Ni3Se4 (Fd-3m): calculated and measured properties

Density. Calculations give 6.64 g/cm³ with r2SCAN and 6.74 g/cm³ with r2SCAN+rVV10. In the lab it is 6.65 g/cm³ (trüstedtite).

Lattice constant a. Calculations give 9.925 Å with r2SCAN. Measurements give 9.94 Å (X-ray diffraction).